DFT results

Compound  Space group  Case  measured  Functional  Computed bandgap energy [eV]
ordered InAl0.5Ga0.5O3  Cm, No. 8  (001) plane strained biaxially by +0.75%  -  PBE0@PBE  4.44
α-chromium sesquioxide  -  -  band gap = 3.3 eV (crystalline)  r2SCAN+rVV10  2.50
N2TaTi  P4/mmm, No. 123  (001) plane strained biaxially by +0.8%  -  GGA-PBEsol  0.00
Co6NiPd  Pm, No. 6  (001) plane strained biaxially by -1.5%  -  GGA-PBEsol  0.00
Ta2MoGa  Fm-3m  on the lattice of Ta2MoHg  -  GGA-PBEsol  0.00
SiO2 (silicon(IV) oxide)  I41/amd, No. 141  [100] axis strained by -2.4%, remaining dimensions unchanged  unstrained SiO2 (phase not stated): band gap = 9.0 eV (indirect)  LDA (VWN)  6.08
AlAs3Ga2  Cm, No. 8  -1% [100] uniaxial strain  -  HSE06@PBE  1.15
As3Bi3Ga5In  P3m1, No. 156  in the unit cell of InGa5As3Sb3  -  GGA-PBE  0.00
Cd3MgO6Zn2  P31m, No. 157  -0.5% [11-20] uniaxial strain  -  r2SCAN+D3(BJ)-ATM  0.76
RbAu3Se2  P-3m1  +1.5% uniaxial strain along [0001], other dimensions held  -  HSE06@PBE  2.33
MgCr2Te4  Fd-3m  at 5 GPa  -  DFT-LDA  0.00
Al2BaO6Sn  R32, No. 155  -  -  HSE06@PBE  1.81
LuTaN2F2  P-4m2  -  -  GGA-PBEsol  2.18
α-tin(II) oxide  -  (001) plane strained biaxially by +2%  unstrained SnO (P4/nmm): band gap = 0.7 eV  r2SCAN+rVV10  0.37
Ni2Si (dinickel silicide)  I4/mmm, No. 139  in the unit cell of Pt2Si  unstrained Ni2Si (Pnma): band gap = 0 eV (metallic, no gap)  r2SCAN meta-GGA  0.00
ordered Mg0.5Cd0.5Se0.25Te0.75  Amm2, No. 38  -  -  r2SCAN meta-GGA  1.62
Hf2O6RbSc  Amm2, No. 38  in the unit cell of KScHf2O6  -  LAK  4.05
CGe2N4  Aea2, No. 41  -  -  PBE0@PBE  5.54
CLi4SrTe  R3m, No. 160  pressure: 9 GPa  -  r2SCANh  0.74
KSbS2  R-3m  on the lattice of KYS2  unstrained KSbS2 (C2/c): band gap = 1.67 eV (polycrystal, 300 K, database entry flagged as not calculated)  GGA-PBEsol  0.89
SnGe7Se5Te3  Pm  +4.5% biaxial strain in the (001) plane  -  rev-vdW-DF2  0.59
C2SiV  P-4m2, No. 115  -  -  rVV10  0.00
Mg (elemental magnesium)  Im-3m, No. 229  -  Mg (P63/mmc): band gap = 0 eV (a metal, no gap)  PBEsol+SOC  0.00
ordered AlAs0.5Sb0.5  P3m1, No. 156  -  -  GW (G0W0@PBE)  1.26
BGaN2  Pmm2, No. 25  -  -  r2SCAN+rVV10  2.64
GeO6Si2  C222, No. 21  +1% [010] uniaxial strain  -  PBE0@PBE  7.31
ordered Ga0.75Al0.25Sb  Pmm2, No. 25  -  -  r2SCAN meta-GGA  0.68
Cr3GaO  Pm-3m, No. 221  in the unit cell of Cr3GaN  -  SCAN  0.00
GaAs (gallium monoarsenide)  R-3m, No. 166  -  GaAs (F-43m): band gap = 1.35 eV (direct)  HSE06@PBE  0.73
TiMoSe4  P-6m2  +1.5% uniaxial strain along [0001], other dimensions held  -  DFT-LDA  0.00
Au2CaSe4Zr  Imm2, No. 44  in the unit cell of PbAu2ZrSe4  -  GGA-PBE  0.00
O6ReW  Pmma, No. 51  -  -  r2SCAN meta-GGA  0.00